Computed values

monoclinic PtCo3GeSi3 (Pm), (001)-plane biaxial strain: +2.4% | DFT-r2SCAN | total density of states (TDOS) at E_F: 0.338 states/eV per atom | energy relative to the unstrained structure: 14.53 meV atom⁻¹ | mean biaxial stress (tension positive): 7.359 GPa
tetragonal NaAuRe2O8 (I-4), under 4.5 GPa pressure | DFT-PBEsol | theoretical minimum direct band gap: 1.103 eV
NiGe (P63/mmc) | DFT (LDA) | average volume per atom: 13.2 Å³/atom; vs expt.: NiGe (Pnma): volume = 13.40 Å³/atom (diffraction)
hcp palladium | DFT-PBE | C33: 249.3 GPa | C44: 27.43 GPa | Poisson's ratio (Hill): 0.402 | longitudinal wave velocity of the polycrystalline aggregate: 4.307 km s⁻¹ | transverse sound velocity v_t of the polycrystalline aggregate: 1.741 km s⁻¹ | θ_D^el: 236.1 K; vs expt.: Pd (Fm-3m): Debye temperature = 283 K (calorimetric, low-temperature specific heat); Pd (fcc, Fm-3m): Poisson's ratio = 0.39 (298 K, annealed), longitudinal speed of sound = 4540 m/s (293 K), transverse speed of sound = 1900 m/s